Computed values

Q: What does r2SCAN give for TaNiGa (space group F-43m)?
A: The volume is 15.4 Å3/atom.

Task: estimate the vdW-DF3-opt2 result for S12Te2W7 (space group Cm).
Answer: volume 19.2 Å3/atom

Task: estimate the HSE06 result for MgBeSi2P4 (space group P21).
Answer: volume 18.7 Å3/atom

Task: estimate the r2SCAN result for boron suboxide (space group Cmcm).
Answer: volume 7.3 Å3/atom
Experiment gives B6O (R-3m) a volume of 7.37 Å³/atom (diffraction).

Q: What does r²SCAN+rVV10 give for Zr4Cu2Si5S3 (space group P4mm)?
A: The volume is 16.1 Å3/atom.

Q: What does r2SCAN give for Ni4Zn2GaGe (space group P4/mmm)?
A: The volume is 11.8 Å3/atom.

Task: estimate the r²SCANh result for Be6Cd27S35Tl2 (space group P1).
Answer: volume 23.2 Å3/atom

Task: estimate the r2SCAN result for W2CoIn (space group Cmcm).
Answer: volume 16.5 Å3/atom

Q: What does r²SCAN+rVV10 give for Na3SiTe3 (space group P21/c)?
A: The volume is 30.4 Å3/atom.
Experiment gives Na3SiTe3 (P21/c) a volume of 30.87 Å³/atom (diffraction).

Q: What does r²SCAN+rVV10 give for C3In2N6 (space group R-3c)?
A: The volume is 13.9 Å3/atom.

Q: What does r2SCAN give for Co5Ir13Mn2 (space group P3m1)?
A: The volume is 13.4 Å3/atom.

Task: estimate the r2SCAN result for Zr6C5 (space group C2/m).
Answer: volume 14.3 Å3/atom

Q: What does r2SCAN give for TiWN3 (space group Cmcm)?
A: The volume is 9.8 Å3/atom.

Task: estimate the r2SCAN result for N3O3RaTi4 (space group I4/mmm).
Answer: volume 11.9 Å3/atom

Task: estimate the r2SCAN result for Al8CuO48Y23 (space group P1).
Answer: volume 13.0 Å3/atom

Task: estimate the r2SCAN result for In2Mg3O12Si3 (space group Ia-3d).
Answer: volume 10.7 Å3/atom